Experiment gives MgWO4 (wolframite, monoclinic, P2/c) a band gap of 4.06 eV. Within DFT (r2SCAN), magnesium tungsten oxide (#12) is found to have a calculated Eg^dir of 3.60 eV.

Ge1 Li5 Si1 (#160) was studied in anisotropic Eliashberg theory in PBEsol, where its critical temperature within the anisotropic Migdal–Eliashberg formalism equals 0.0 K.

Within DFT (r2SCAN), RbTaO3 (Amm2) is found to have a ρ_calc of 7.85 g/cm^3.

In the lab, GeSe (Pnma) shows a refractive index of 4.25 (at 589 nm). Within an independent-particle absorption spectrum (r²SCAN+rVV10, shifted to HSE06's gap), germanium monoselenide (#36) is found to have a birefringence (λ = 589 nm) of 1.287, a refractive index at a wavelength of 589 nm of 6.17 and a calculated blueshift of the optical absorption onset from the electronic band gap of 0.02 eV.

Within DFT-PBEsol, titanium mononitride (#194) is found to have an ωln of 39.2 meV, a London magnetic penetration depth of the defect-free crystal of 50 nm, a clean-limit coherence length of 102 nm, a superconducting gap anisotropy on the Fermi surface of 37 % and a λep⟨(ħω)²⟩ of 1129 meV².

LaPb2Bi (P4/mmm) was studied in a learned potential, which relaxed it where DFT didn't, where its MLIP-optimized volume equals 29.55 Å^3/atom, its formation energy after relaxation with a machine-learned potential only equals -0.577 eV/atom and its ML-potential energy above competing phases at the potential's own optimised structure equals 32 meV/atom.

the cesium chromium tin chloride Cs2CrSnCl6 (#139) was studied in r²SCAN+rVV10, where its ρ_calc equals 3.71 g/cm^3, its decomposition energy ΔEd (compound minus competing phases) equals 52 meV/atom and its E_coh equals 3.45 eV/atom.

Within DFT (r2SCAN), the scandium niobium aluminum carbide ScNb2AlC2 (#194) is found to have a ρ_calc of 5.58 g/cm^3, an E_coh of 6.63 eV/atom and a Fermi-level density of states of 0.26 per eV per atom.

the silver cadmium antimonide AgCdSb (#216) was studied in DFT-PBEsol, where its clean-limit coherence length equals 710 nm, its λep⟨(ħω)²⟩ equals 41 meV², its superconducting gap anisotropy on the Fermi surface equals 42 %, its London magnetic penetration depth of the defect-free crystal equals 47 nm and its ωln equals 5.1 meV.

Within DFT (r2SCAN), the Rb-K-Zn-Sn compound RbK7ZnSn (#156) is found to have a ρ(300 K) of 7.1 micro-ohm cm.

Within DFT (r2SCAN), the barium lead fluoride BaPb2F6 (#162) is found to have a net magnetization of 0.00 Bohr magnetons per atom.

Within DFT (r2SCAN), the Zn-Ga compound ZnGa3 (#221) is found to have a net magnetization of 0.00 Bohr magnetons per atom.

Ac1 B1 O3 (#186) was studied in DFT (r2SCAN), where its bulk modulus B equals 87 GPa.

ordered HgTaSe0.5S1.5 (#7) was studied in r²SCAN+rVV10 (remark: the magnetic order is undecided), where its largest local moment equals 0.09 Bohr magnetons, its saturation magnetization equals 0.02 T, its modulus of the electron spin polarization P(EF) equals 16 % and its energy change from FM to the most stable non-FM ordering equals 0.0 meV per magnetic atom.

1T-niobium diselenide (#164) was studied in r²SCAN+rVV10, where its α_sol (flat surface) equals 55 %, its plasmonic quality factor −ε1/ε2 at 633 nm equals 0.00 and its reflectance at 633 nm equals 42 %.

Within r²SCAN+rVV10, Br1 Ca1 Si1 (#194) is found to have a V/N of 25.9 Å^3/atom.

Within DFT-PBEsol, Ir3 P2 Si1 Y3 (#189) is found to have a ρph(300 K) along the most conductive axis of 13.84 micro-ohm cm, a resistivity anisotropy ρ_max/ρ_min of 6.51, a ρph(77 K) from Ziman's resistivity formula of 5.15 micro-ohm cm, a phonon-limited (1/ρ)(dρ/dT) at T = 300 K of 0.37 % per K, a Drude transport lifetime τtr at T = 300 K of 12.7 fs and an unscreened plasma energy ħω_p calculated with the PBEsol functional of 3.48 eV.

α-germanium monotelluride (#160) was studied in r²SCAN with spin-orbit coupling, where its r2SCAN spin splitting at the valence band maximum equals 175 meV, its r2SCAN spin splitting at the conduction band minimum equals 40 meV, its r²SCAN conduction-band-edge Rashba constant equals 0.95 eV Å, its proportion of conduction band edge spin polarization along one axis, r2SCAN meta-GGA equals 79 % and its ΔE_valley (VBM, r2SCAN) equals 175 meV.

barium tellurite (#40) was studied in DFT (r2SCAN), where its VB1–VB2 splitting at the VBM equals 0.26 eV, its minimum energy separation to the next conduction band for states near the CBM equals 0.93 eV, its minimum splitting between the top two valence bands near the VBM equals 0.00 eV, its energy of the lowest opposite-spin conduction state above the conduction band minimum equals 0.00 eV, its magnitude of the exchange splitting of the valence band edge equals 0.00 eV and its average effective mass of the heavier carrier equals 1.53 m_0.

Within r²SCAN, without spin-orbit coupling, averaged at 300 K, magnesium nickel hydride (#114) is found to have a direction-averaged hole mass of 0.96 m_0.

the lithium cobalt selenide LiCo2Se4 (#164) was studied in anisotropic Eliashberg theory in PBEsol, where its critical temperature within the anisotropic Migdal–Eliashberg formalism equals 0.0 K.

Measurements on AgTe (Pnma) find a band gap of 0.73 eV (orthorhombic). Within hybrid DFT (HSE06), AgTe (Pnma) is found to have a calculated Eg of 0.85 eV.

Within hybrid DFT (HSE06), As1 O3 Tl1 (#148) is found to have a ΔHf of -1.16 eV/atom.

BaZnB2O5 (C2) was studied in DFT (r2SCAN), where its ρ_calc equals 4.27 g/cm^3, its decomposition energy ΔEd (compound minus competing phases) equals 3 meV/atom and its E_coh equals 5.96 eV/atom.